First-principles data

pyrite-type platinum diarsenide by HSE06 → computed electronic band gap 0.6 eV [observed: band gap 0.8 eV (thermal gap)]
ThNi$_{8}$BeSi$_{4}$ (I4/mcm, #140), temperature: 1600 by PET-MAD, by classical dynamics at 300 K → linear CTE at 300 K (MD, universal potential) 12.2 ×10⁻⁶ K⁻¹
ScMnSb (P$\bar{6}$2m, #189) by a learned potential, on a structure that the potential relaxed and DFT didn't → MLIP-relaxed volume (no DFT relaxation) 19.57 Å3/atom, MLFF formation energy E$_{form}$ of the MLFF-optimised structure without DFT re-optimisation -0.602 eV atom⁻¹, MLP-predicted formation energy with respect to competing phases for a structure relaxed by the MLP only, without DFT 107 meV per atom
sulvanite-type copper tantalum sulfide by PBE → computed electronic band gap 1.9 eV [observed: optical gap 2.7 eV (at an unstated temperature, by optical absorption)]
MAX-phase Mo$_{2}$GaC by r2SCAN → bulk modulus 204 GPa
Al$_{7}$O$_{3}$N$_{5}$ (R3m, #160) by r2SCAN → computed electronic band gap 2.9 eV
δ-dinickel silicide by PBE → V/N 11 Å3/atom [observed: volume 10.87 Å³/atom (diffraction)]
LuV$_{2}$Ga$_{4}$ (I4/mmm, #139) by r2SCAN → crystallographic density D$_{x}$ 8.18 g/cm^3, cohesive energy (E$_{coh}$) 4.07 eV atom⁻¹, DOS at the Fermi level 0.434 per eV per atom
SrZnSbH (P4/nmm, #129) by r2SCAN → formation energy from the elements -0.7 eV atom⁻¹
Ni2VGa (Fm-3m) by PBE → V/N 12 Å3/atom [observed: volume 12.23 Å³/atom (diffraction)]
KMg$_{4}$BiAs$_{2}$ (R$\bar{3}$m, #166) by r2SCAN+rVV10 → computed electronic band gap 1.4 eV
LiBiS$_{2}$ (R$\bar{3}$m, #166) by PBE → V/N 22 Å3/atom
Cs$_{3}$NaS (P6$_{3}$/mmc, #194) by PBE → formation energy from the elements -0.6 eV atom⁻¹
B$_{2}$O$_{3}$ (boric oxide) (P3$_{2}$, #145) by HSE06 → V/N 7 Å3/atom [observed: B2O3 (P3121): volume 9.05 Å³/atom (diffraction)]
SbBr3 (R3c) by r2SCAN → formation energy from the elements -0.7 eV atom⁻¹ [observed: SbBr3 (phase not stated): formation enthalpy -62 kcal/mol, or -0.672 eV/atom (298 K)]
CoBeB (Cmcm, #63) by PBE → maximum magnetic moment on an individual atom 0.22 μ_B, magnetisation μ$_{0M}$ 0.12 T, abs((N_↑ − N_↓)/(N_↑ + N_↓)) at E$_{F}$ 10 %, energetic preference for ferromagnetism over the lowest-lying alternative ordering 1 meV per magnetic atom
(PHCl$_{2}$)(PF$_{3}$) (P1, #1) by r2SCAN+D4 → V/N 20 Å3/atom
NaPF$_{6}$ (sodium hexafluorophosphate) (P4$_{2}$/mcm, #132) by r2SCAN → formation energy from the elements -2.9 eV atom⁻¹
Cs$_{2}$CoSiO$_{4}$ (I$\bar{4}$, #82) by r2SCAN → net magnetic moment μ 0.0 Bohr magnetons per atom
CsK$_{2}$Zn$_{3}$Sb$_{3}$ (P6$_{3}$/mcm, #193) by HSE06 → computed direct band gap 1.31 eV
RbCr$_{2}$F$_{7}$ (P4/mmm, #123) by r2SCAN+U → formation energy from the elements -3.1 eV atom⁻¹
K$_{4}$SeS$_{2}$ (R$\bar{3}$m, #166), gap: G0W0, wavelength: 589, thickness: 500 by r2SCAN+rVV10 → computed Kane energy E$_{P}$ of the lowest direct interband transition 0.00 eV
La$_{2}$Be$_{2}$O$_{5}$ (BEL) (Ima2, #46) by r2SCAN → formation energy from the elements -3.2 eV atom⁻¹
NaLuHgF6 (P-62c) by PBE0 → V/N 12 Å3/atom